Simulation summary

With rev-vdW-DF2, we obtain for Pt1 Se4 W1 (P2/m) a cell volume per atom of 22 A^3/atom.
Calculations on Cd2 S1 Se1 (P-4m2) (+1% uniaxial strain along [100]) with DFT (PBE) yield a cell volume per atom of 28 A^3/atom.
Calculations on Ag1 Co1 Cu1 Sn1 (F-43m) with DFT (PBEsol) yield a cell volume per atom of 15 A^3/atom.
With PET-OMat-S+D3(BJ) (machine-learned potential), we obtain for ScNbO4 (P-4m2) a cell volume per atom of 11 A^3/atom.
Calculations on zinc-blende germanium carbide (F-43m) (-2.25% biaxial strain in the (110) plane) with DFT (PBEsol) yield a cell volume per atom of 11 A^3/atom.
Calculations on Co1 Cu3 Mn1 Pd3 (P-4m2) with DFT (PBEsol) yield a cell volume per atom of 13 A^3/atom.
Calculations on Ge4 S1 Se3 (Pm) (+1% biaxial strain in the (001) plane) with rev-vdW-DF2 yield a cell volume per atom of 23 A^3/atom.
Calculations on In2 Mn1 Sn1 Te4 (I-42m) with MACE-MPA-0 (machine-learned potential) yield a cell volume per atom of 33 A^3/atom.
Calculations on wurtzite beryllium telluride (P63mc) with GFN1-xTB (tight binding) yield a cell volume per atom of 21 A^3/atom.
Calculations on Ir2 Li1 Na1 O4 (P2/m) (-1.2% biaxial strain in the (010) plane) with SevenNet-0 (machine-learned potential) yield a cell volume per atom of 11 A^3/atom.
Calculations on BaCaTi2O6 (P4/mmm) (at 8 GPa) with DFT (PBE) yield a cell volume per atom of 12 A^3/atom.
With MACE-MPA-0 (machine-learned potential), we obtain for Co2 In1 Zr2 (P4/mbm) a cell volume per atom of 17 A^3/atom.
With DFT (PBE), we obtain for Ge2 Hf1 Nb1 Si2 (C2) a cell volume per atom of 16 A^3/atom.
Calculations on CuFeSe2 (copper iron diselenide) (P-42m) with PET-OMat-S (machine-learned potential) (remark: not the ground state) yield a cell volume per atom of 21 A^3/atom. Measurements on CuFeSe2 (P-42c) find a volume of 21.12 Å³/atom (diffraction).
With vdW-DF2, we obtain for Mg1 O3 Zn2 (Imm2) (-2.4% uniaxial strain along [001]) a cell volume per atom of 13 A^3/atom.
With DFT (PBE), we obtain for O5 Ta1 V1 (P21/m) (+1.2% biaxial strain in the (001) plane) a cell volume per atom of 13 A^3/atom. As measured, unstrained O5 Ta1 V1 (Pnma) has a volume of 16.19 Å³/atom (diffraction).
Calculations on WSSe (P-3m1) (+0.75% uniaxial strain along [11-20]) with GFN1-xTB (tight binding) yield a cell volume per atom of 18 A^3/atom.
With DFT (PBE), we obtain for Ba1 Bi2 Mg2 (P-3m1) (+3% biaxial strain in the (0001) plane) a cell volume per atom of 36 A^3/atom. In experiments on unstrained Ba1 Bi2 Mg2 (P-3m1), the volume is 33.63 Å³/atom (diffraction).
With PET-OMat-S (machine-learned potential), we obtain for alpha-moly disilicide (I4/mmm) (at 4 GPa) a cell volume per atom of 13 A^3/atom. When MoSi2 (I4/mmm) at ambient pressure is measured, the volume is 13.42 Å³/atom (diffraction).
Calculations on GdCo3B2 (P6/mmm) with DFT (PBEsol) yield a cell volume per atom of 11 A^3/atom. As measured, GdCo3B2 (P6/mmm) has a volume of 11.29 Å³/atom (diffraction).
Calculations on Mg3 P1 (Pm-3m) with r2SCAN meta-GGA yield a cell volume per atom of 19 A^3/atom.
Calculations on CuInSe2 (copper indium selenide) (R3m) (-2% uniaxial strain along [11-20]) with DFT (PBEsol) yield a cell volume per atom of 24 A^3/atom. Experiment gives unstrained CuInSe2 (I-42d) a volume of 24.29 Å³/atom (diffraction).
Calculations on TiN (titanium(III) nitride) (+1% biaxial strain in the (001) plane) with PET-MAD-S 1.6 (machine-learned potential) yield a cell volume per atom of 10 A^3/atom. Experimentally, unstrained TiN (Fm-3m) has a volume of 9.51 Å³/atom (diffraction).
Calculations on Br1 Pb2 Sb1 (P3m1) (-0.75% biaxial strain in the (0001) plane) with DFT (PBE) yield a cell volume per atom of 39 A^3/atom.
Calculations on wurtzite cadmium monosulfide (P63mc) with DFT (PBEsol) yield a cell volume per atom of 25 A^3/atom. When it is measured, the volume is 25.12 Å³/atom (diffraction).
Calculations on Cd6 S5 Te1 (P3m1) with Stillinger-Weber (force field) yield a cell volume per atom of 26 A^3/atom.
With SevenNet-0 (machine-learned potential), we obtain for akimotoite (magnesium metasilicate) a cell volume per atom of 9 A^3/atom. Experimentally, it has a volume of 8.75 Å³/atom (diffraction).
With r2SCAN+D3(BJ), we obtain for CsPbIBr2 (cesium lead iodide dibromide) (P4/mmm) a cell volume per atom of 44 A^3/atom.
With DFT (PBEsol), we obtain for Al2 Fe1 O6 Ru1 (R3) (+2.25% biaxial strain in the (0001) plane) (remark: doubtful) a cell volume per atom of 10 A^3/atom.
Calculations on D022 tantalum trialuminide with vdW-DF-C09 yield a cell volume per atom of 16 A^3/atom. Measurements on it find a volume of 15.75 Å³/atom (293 K, diffraction).
With MEAM (force field), we obtain for 4H-carborundum (started as P63mc (form 2)) a cell volume per atom of 10 A^3/atom. Measurements on SiC (R3m) find a volume of 10.35 Å³/atom (diffraction).
Calculations on BaSrTi2O6 (BST 50/50) (P4/mmm) (+1.5% biaxial strain in the (100) plane) with DFT (PBEsol) yield a cell volume per atom of 12 A^3/atom.